First-principles data

When LaPt<sub>3</sub>Ge (lanthanum platinum germanide) in I4mm, No. 107 is calculated with DFT-r2SCAN (remark: metallic, and in good metals electrons carry most of the heat), the bulk over shear modulus is 2.98, the longitudinal sound speed is 4.05 km/s, the transverse sound speed is 1.95 km/s, the mean sound speed is 2.20 km/s, the Debye temperature is 244 K and the minimum lattice thermal conductivity is 0.62 W/(m K). Experiment gives PbTe (Fm-3m) a longitudinal speed of sound of 2900 m/s (NaCl type), a transverse speed of sound of 1610 m/s, or 1.61 km/s (300 K, ultrasonic pulse-echo), a mean speed of sound of 1.87 km/s (polycrystal, pulse-echo ultrasound) and a Debye temperature of 130 K (calorimetric, average over 20-260 K). When rock-salt lead telluride in Fm-3m, No. 225 is calculated with r2SCAN+rVV10, the bulk over shear modulus is 1.63, the longitudinal sound speed is 3.17 km/s, the transverse sound speed is 1.84 km/s, the mean sound speed is 2.04 km/s, the Debye temperature is 187 K and the minimum lattice thermal conductivity is 0.36 W/(m K). When α-TiNI in Pmmn is calculated with r2SCAN+rVV10, the bulk over shear modulus is 1.45, the longitudinal sound speed is 4.29 km/s, the transverse sound speed is 2.57 km/s, the mean sound speed is 2.84 km/s, the Debye temperature is 308 K and the minimum lattice thermal conductivity is 0.69 W/(m K). We ran DFT-r2SCAN on intermetallic TaNi<sub>3</sub> in P2<sub>1</sub>/m, No. 11 (remark: metallic, and in good metals electrons carry most of the heat) and found that its bulk over shear modulus is 2.51, its longitudinal sound speed is 5.50 km/s, its transverse sound speed is 2.80 km/s, its mean sound speed is 3.14 km/s, its Debye temperature is 408 K and its minimum lattice thermal conductivity is 1.2 W/(m K).